First-principles data

Q: What does PBEsol give for CuInAsCl in R3m?
A: The volume is 24.7 Å³/atom.

Task: estimate the PBEsol result for anhydrous cadmium sulfate (CdSO₄) in Cmcm (with the lattice vectors of MgSO₄).
Answer: electron effective mass 0.43 m_e

Task: estimate the PBEsol result for CrNiSb in P6̄2m ((0001) in-plane biaxial strain of -0.5%).
Answer: calculated band gap 0.00 eV

Task: estimate the r²SCAN result for RbCo₂F₆ in Imma.
Answer: largest spin moment on one atom 3.120 μB

Q: What does PBEsol give for ZrGeSiO6 in P2?
A: The volume is 18.3 Å³/atom.

Q: What does PBEsol give for hexagonal close-packed lutecium (at 6 GPa)?
A: The density of states within about 0.2 eV of the Fermi level is 1.549 states/eV per atom, the Drude plasma energy (mean over directions) is 4.891 eV, the Drude plasma energy (in the basal plane) is 4.183 eV, the Drude plasma energy (along c) is 6.065 eV, the resistivity times mean free path, ρλ (mean over directions) is 8.431 10⁻¹⁶ Ω m² and the resistivity times mean free path, ρλ (in the basal plane) is 11.66 10⁻¹⁶ Ω m².

Q: What does PBE+D3(BJ) give for TaPt₃S₂Se₆ in Pm?
A: The lattice constant a is 8.229 Å, the lattice constant b is 3.613 Å, the lattice constant c is 8.261 Å, the density is 8.902 g/cm³, the mean distance to the nearest neighbour is 2.459 Å and the β of the conventional cell is 97.86 °.

Task: estimate the GLLB-SC result for HgP₂ in P4₃2₁2 (remark: doubtful).
Answer: hole mass (harmonic mean over directions) 0.820 m_e

Q: What does LDA give for NiRhAsBi in P3m1?
A: The density of states within about 0.2 eV of the Fermi level is 0.685 states/eV per atom and the mean Fermi velocity is 5.007 10⁵ m/s.

Q: What does LDA give for lead zirconate titanate 50/50 (Pb₂ZrTiO₆) in Pmm2 ((100) in-plane biaxial strain of -1.5%) (remark: doubtful)?
A: The hole mass (harmonic mean over directions) is 0.703 m_e.

As measured, ZrS2 (hexagonal, P-3m1) at ambient pressure has a density of 3.82 g/cm³ (298 K).
Q: What does r²SCAN give for zirconium disulphide (ZrS₂) in Pca2₁ (at 7.5 GPa)?
A: The lattice constant a is 6.347 Å, the lattice constant b is 5.926 Å, the lattice constant c is 6.002 Å, the density is 4.571 g/cm³, the mean distance to the nearest neighbour is 2.501 Å and the mean distance from the S site to its first shell of neighbours is 2.583 Å.

Q: What does LDA give for Ga3AlP3Sb in Pmm2 (remark: doubtful)?
A: The electron effective mass is 0.17 m_e.

Q: What does r²SCAN give for GeSiO₄ in I4̄?
A: The volume is 15.3 Å³/atom.

Task: estimate the PBEsol result for a 2D sheet of ReSeTe (with the lattice vectors of WSeTe).
Answer: mean distance to the nearest neighbour 2.563 Å, height between the outermost atoms 3.656 Å and mean distance from the Re site to its 6 nearest neighbours 2.623 Å

Task: estimate the rev-vdW-DF2 result for WSnTe₄ in P3m1.
Answer: volume 28.5 Å³/atom

Task: estimate the GFN1-xTB (tight binding) result for Si7C in C2/m.
Answer: density of states within about 0.4 eV of the Fermi level 0.121 states/eV per atom

When AlPO4 (P3221) is measured, the static permittivity is 4.73 (berlinite, single crystal, in the basal plane, constant stress).
Task: estimate the PBEsol result for berlinite (aluminium orthophosphate).
Answer: static dielectric constant 4.6

Q: What does MACE-MPA-0 (machine-learned potential) give for MnFe4Co3 in Cmm2 (+0.75% biaxial strain in the (001) plane)?
A: The energy relative to the unstrained cell is 1.295 meV/atom and the mean in-plane stress, positive in tension is 2.357 GPa.

In experiments on Co0.5Pd0.5 (alloy, Fm-3m), the ordered moment is 1.97 μB (for Co, magnetic diffuse neutron scattering).
Q: What does r2SCAN+rVV10 give for CoPd in P6̄m2?
A: The density of states within about 0.2 eV of the Fermi level is 0.920 states/eV per atom, the mean Fermi velocity is 3.694 10⁵ m/s, the spin polarisation near the Fermi level is -72.78 % and the largest spin moment on one atom is 2.111 μB.

Q: What does PBEsol give for FeCoB₂ in P2₁/m?
A: The shortest distance from Fe to its first shell of neighbours is 2.080 Å and the longest distance from Fe to its first shell of neighbours is 2.109 Å.

When CaTiO3 (perovskite) is measured, the band gap is 3.5 eV (approximate value).
Task: estimate the r2SCAN+SOC result for calcium titanium trioxide (CaTiO₃) in P4mm.
Answer: calculated band gap 2.54 eV

Task: estimate the RPBE result for AgAu2Sn in F-43m (remark: doubtful: it includes the strain energy of another functional's geometry).
Answer: formation energy -0.01 eV/atom

Q: What does PBE+D3 give for AlBNSb in P6̄m2 (remark: without LO-TO splitting)?
A: The highest zone-center phonon is 914 cm-1.

Task: estimate the PBE result for ZrTaSi2 in R-3m.
Answer: density 7.458 g/cm³, mean distance to the nearest neighbour 2.611 Å, lattice constant a 3.729 Å, lattice constant c 18.22 Å and mean distance from the Si site to its 6 nearest neighbours 2.635 Å